Simulation summary

## ZrSiO4 (zirconium(IV) silicate) in Cmmm
revPBE results
remark: without LO-TO splitting
highest zone-center phonon: 808 cm⁻¹
expt.: ZrSiO4 (zircon, tetragonal, I41/amd): highest zone-centre phonon 1008 cm⁻¹ (Raman spectroscopy)

## ordered Mg0.5Zn0.5O in P4mm, +1.5% strain along [001], no Poisson relaxation
DFT (PBEsol) results
remark: without LO-TO splitting
highest zone-center phonon: 590 cm⁻¹

## Pb2MgMoO6 in Fm-3m
MACE-MPA-0 (machine-learned potential) results
remark: without LO-TO splitting
highest zone-center phonon: 778 cm⁻¹

## As2S2Te in I4_1md
MACE-MPA-0 (machine-learned potential) results
remark: without LO-TO splitting
highest zone-center phonon: 316 cm⁻¹

## Na2Cu2MoO6 in C2
PET-OMat-S (machine-learned potential) results
remark: without LO-TO splitting
highest zone-center phonon: 707 cm⁻¹

## WS2 in P63/mmc, on the lattice of WSe2
rVV10 results
remark: without LO-TO splitting
highest zone-center phonon: 390 cm⁻¹
expt.: WS2 (P63/mmc): highest zone-centre phonon 438 cm⁻¹ (at 300 K, by infrared reflectance, on a pressed pellet)

## VSeTe, freestanding sheet, using the MoSeTe cell parameters
MACE-MPA-0 (machine-learned potential) results
remark: without LO-TO splitting
highest zone-center phonon: 277 cm⁻¹

## CdZnSeTe in R3m, +0.5% uniaxial strain along [1-100]
DFT (PBEsol) results
remark: without LO-TO splitting
highest zone-center phonon: 206 cm⁻¹

## ordered In0.5Al0.5Sb in P3m1, using the GaAlSb2 cell parameters
DFT-LDA results
remark: without LO-TO splitting
highest zone-center phonon: 348 cm⁻¹

## Sn2Sc2Se5 in Cm
PET-OMat-S (machine-learned potential) results
remark: without LO-TO splitting
highest zone-center phonon: 231 cm⁻¹

## ordered W0.5Mo0.5Se2 in P-6m2
PBEsol+D3(BJ) results
remark: without LO-TO splitting
highest zone-center phonon: 358 cm⁻¹

## Ta5W2C7 in R-3m
DFT (PBE) results
remark: without LO-TO splitting
highest zone-center phonon: 671 cm⁻¹

## FeSi-type OsSi in P213
PET-MAD-S 1.6 (machine-learned potential) results
remark: without LO-TO splitting
highest zone-center phonon: 466 cm⁻¹

## SrGaGeH in P3m1, -2% biaxial strain in the (10-10) plane
PET-OMat-S+D3(BJ) (machine-learned potential) results
remark: without LO-TO splitting
highest zone-center phonon: 1183 cm⁻¹

## ordered Si0.5Ge0.5 in P-3m1, +1.6% isotropic strain within the (11-20) plane
PET-OMat-S (machine-learned potential) results
remark: without LO-TO splitting
highest zone-center phonon: 462 cm⁻¹
expt.: Si0.5Ge0.5 (diamond-type random alloy, Fd-3m): highest zone-centre phonon 490 cm⁻¹ (film, 300 K, Raman scattering)

## antifluorite dilithium oxide, +2.4% isotropic strain within the (110) plane
r2SCAN meta-GGA results
remark: doubtful; without LO-TO splitting
highest zone-center phonon: 609 cm⁻¹
expt.: unstrained Li2O (antifluorite, Fm-3m): highest zone-centre phonon 520 cm⁻¹ (powder, Raman spectroscopy)